Calculated properties

Compound	Space group	System	Functional	Remark	Computed bandgap [eV]	measured
CdMg3ZnS2Te3	Cm	-2.4% biaxial strain in the (001) plane, other dimensions held	PBEsol+D3	-	1.40	-
Ga5Sb3Se3	Pmm2	-	r2SCAN meta-GGA	-	0.44	-
Mg3Zn2O5	#166	P = 4 GPa	HSE06 hybrid DFT	-	4.89	-
InGaAl4N6	#156	-	GW (G₀W₀@r2SCAN)	-	2.75	-
InGaAl2N4	I-4	+3% biaxial strain in the (001) plane	MS0	-	2.21	-
ZnGa2GeN4	#6	-	r2SCAN meta-GGA	-	1.33	ZnGa2GeN4 (alloy, P63mc): band gap = 3.02 eV
Sc5InYN7	#160	-	DFT (PBEsol)	-	0.20	-
Pt3ZnO6	#65	-	HSE06 hybrid DFT	-	1.21	-
SrCu2GeP	#107	lattice fixed to that of SrPd2GeP	BEEF-vdW	-	0.00	-
InVO4	#63	sheared by +1.5% between the [010] and [001] axes	HSE06 hybrid DFT	-	4.83	-
Ra3CaO4	#65	-	HISS+SOC	-	3.02	-
Sr2Cu	I4/mmm	on the lattice of Sr2Au	HSE06 hybrid DFT	-	0.00	-
TiGeO4	#119	-2.4% isotropic strain within the (110) plane	HISS	-	4.89	-
hexagonal diamond Si	-	-1.5% isotropic strain within the (0001) plane	HSE06 hybrid DFT	-	1.00	unstrained Si (4-layer polytype, P63/mmc): band gap = 1.2 eV (optical transmission)
AuIn2	P4/mmm	on the lattice of PdIn2	optB88-vdW	-	0.00	unstrained AuIn2 (Fm-3m): band gap = 0 eV (a metal, no gap)
ZnCd3Te3S	#8	-	r2SCAN meta-GGA	-	1.19	-
Si3CSn2	#44	-	HSE03	-	0.00	-
orthorhombic Cu2GeSe3	#44	-	BEEF-vdW	-	0.00	band gap = 0.8 eV (thermal gap)
NaAg2Cl3	#71	-	SCAN	-	1.58	-
φ-AgIn2	I4/mcm	at 2 GPa	DFT (PBEsol)	-	0.00	AgIn2 (C16, I4/mcm) at ambient pressure: band gap = 0 eV (a metal, no gap)
3R-AgInO2	-	uniaxial strain ε = +2.4% along [1-100]	HSEsol	-	1.61	unstrained AgInO2 (R-3m): band gap = 2.0 eV
LaTi2Ir3	#123	-	SCAN+rVV10	-	0.00	-
Sc6InN7	#139	-	DFT (PBEsol)	doubtful: the gap is so narrow that the bands may be crossed or inverted	0.02	-
BaYAuTe3	#63	-	HSE06 hybrid DFT	-	1.23	-
RbKCa2P2	#99	-	evGW0@PBEsol	-	2.52	-
Al7As4Sb3	#160	-	HISS+SOC	-	1.27	Al7As4Sb3 (alloy, F-43m): band gap = 1.64 eV (film, photocurrent spectrum)
ScAg2Al3	#191	lattice fixed to that of ScCu2Al3	DFT (PBEsol)	-	0.00	-
InGaS2	#160	-	HLE17	-	1.56	-
In6AlAs6Sb	#160	-	r2SCAN meta-GGA	-	0.00	-
Si2SO3	#5	-	HSE06 hybrid DFT	-	6.18	-
CuInO2	Pna21	-	LMBJ	-	0.40	-
ZrAuZnSn	Pmmm	-	HSEsol+SOC	-	0.00	-